Simulation summary

When V₃MoRu₂ in P4/mmm is calculated with DFT-r2SCAN, the shear modulus is 110 GPa, the Young's modulus (Y) is 289 GPa, the Poisson's ratio ν is 0.31, the density is 9.13 g/cm³, the bulk modulus is 255 GPa and the elastic anisotropy index Aᵁ is 0.11.

We ran DFT-r2SCAN on Ba₂Pd₄AgGa₃ in P4̄m2 and found that its shear modulus is 17.4 GPa, its Young's modulus (Y) is 48.5 GPa, its Poisson's ratio ν is 0.39, its density is 7.84 g/cm³, its bulk modulus is 76.4 GPa and its elastic anisotropy index Aᵁ is 0.61.

When MnInF₃ in Pm3̄m is calculated with r2SCAN+U, the shear modulus is 26.3 GPa, the Young's modulus (Y) is 70.6 GPa, the Poisson's ratio ν is 0.34, the density is 4.94 g/cm³, the bulk modulus is 73.5 GPa and the elastic anisotropy index Aᵁ is 0.26.

We ran DFT-r2SCAN on TaRuRhPd in Pmmm and found that its shear modulus is 146 GPa, its Young's modulus (Y) is 372 GPa, its Poisson's ratio ν is 0.27, its density is 13.9 g/cm³, its bulk modulus is 273 GPa and its elastic anisotropy index Aᵁ is 0.56.

When LaHfCo₆B₄ in Pmmm is calculated with DFT-r2SCAN, the shear modulus is 133 GPa, the Young's modulus (Y) is 331 GPa, the Poisson's ratio ν is 0.25, the density is 9.18 g/cm³, the bulk modulus is 217 GPa and the elastic anisotropy index Aᵁ is 0.19.

We ran r2SCAN+rVV10 on BaBi₃ in C2/m and found that its shear modulus is 17.2 GPa, its Young's modulus (Y) is 43.4 GPa, its Poisson's ratio ν is 0.26, its density is 8.52 g/cm³, its bulk modulus is 30.8 GPa and its elastic anisotropy index Aᵁ is 0.48.

We ran DFT-r2SCAN on Na₂Mg₂RuH₈ in Pbam and found that its shear modulus is 31.3 GPa, its Young's modulus (Y) is 76.0 GPa, its Poisson's ratio ν is 0.21, its density is 2.49 g/cm³, its bulk modulus is 43.2 GPa and its elastic anisotropy index Aᵁ is 0.39.

We ran DFT-r2SCAN on Sc₂PdGa₂ in P4/mbm and found that its shear modulus is 52.5 GPa, its Young's modulus (Y) is 135 GPa, its Poisson's ratio ν is 0.28, its density is 6.18 g/cm³, its bulk modulus is 102 GPa and its elastic anisotropy index Aᵁ is 1.1.

We ran DFT-r2SCAN on Ba₂InTaO₆ (barium indium tantalate) in Fm3̄m and found that its shear modulus is 89.2 GPa, its Young's modulus (Y) is 226 GPa, its Poisson's ratio ν is 0.26, its density is 7.73 g/cm³, its bulk modulus is 160 GPa and its elastic anisotropy index Aᵁ is 0.00.

When Y₇PtS₅ in Cmcm is calculated with DFT-r2SCAN, the shear modulus is 47.1 GPa, the Young's modulus (Y) is 120 GPa, the Poisson's ratio ν is 0.28, the density is 5.54 g/cm³, the bulk modulus is 89.5 GPa and the elastic anisotropy index Aᵁ is 0.35.

We ran DFT-r2SCAN on Sr₂LaTaO₆ in P2₁/c and found that its shear modulus is 59.3 GPa, its Young's modulus (Y) is 155 GPa, its Poisson's ratio ν is 0.31, its density is 6.52 g/cm³, its bulk modulus is 134 GPa and its elastic anisotropy index Aᵁ is 0.32.

We ran r2SCAN+rVV10 on α-tin monoxide and found that its shear modulus is 29.8 GPa, its Young's modulus (Y) is 73.6 GPa, its Poisson's ratio ν is 0.23, its density is 6.52 g/cm³, its bulk modulus is 34.7 GPa and its elastic anisotropy index Aᵁ is 6.3. When SnO (P4/nmm) is measured, the density is 6.446 g/cm³ (tetragonal, 273 K) and the bulk modulus is 35 GPa (powder, energy-dispersive X-ray diffraction under pressure).